Calculated properties

1. gamma-lanthanum metaborate: r2SCAN volume 8.9 Å³ per atom [experimental value: LaB3O6 (C2/c): volume 10.60 Å³/atom (diffraction)]
2. In2Hf4N3 [No. 164]: r2SCAN volume 15.3 Å³ per atom
3. ThOs2B2 [No. 70]: r2SCAN volume 15.2 Å³ per atom
4. gadolinium oxybromide (GdOBr) [No. 59]: r²SCAN+rVV10 volume 24.4 Å³ per atom
5. CsLa6Bi3 [No. 139]: PBE volume 40.9 Å³ per atom
6. lithium beryllium silicate (Li2BeSiO4) [No. 82]: PBEsol volume 8.8 Å³ per atom [experimental value: Li2BeSiO4 (Pc): volume 8.88 Å³/atom (diffraction)]
7. AcCuAlSi2 [No. 107]: r2SCAN volume 19.5 Å³ per atom
8. NbPSe [No. 71]: r2SCAN volume 17.6 Å³ per atom [experimental value: volume 17.15 Å³/atom (diffraction)]
9. Sr9Ti8GeO27 [R-3]: r2SCAN volume 11.8 Å³ per atom
10. Ba3BiAlO3 [No. 11]: r2SCAN volume 26.0 Å³ per atom
11. Ni4CdB4 [No. 71]: r2SCAN volume 9.3 Å³ per atom
12. Ni7B3 [P63mc]: r2SCAN volume 8.9 Å³ per atom
13. Nb2In2C [No. 164]: r2SCAN volume 17.5 Å³ per atom
14. Co2HfGe [No. 225]: r2SCAN volume 13.5 Å³ per atom
15. Rh2CdTe [No. 129]: r2SCAN volume 21.1 Å³ per atom
16. YRu2 [No. 227]: PBE volume 17.9 Å³ per atom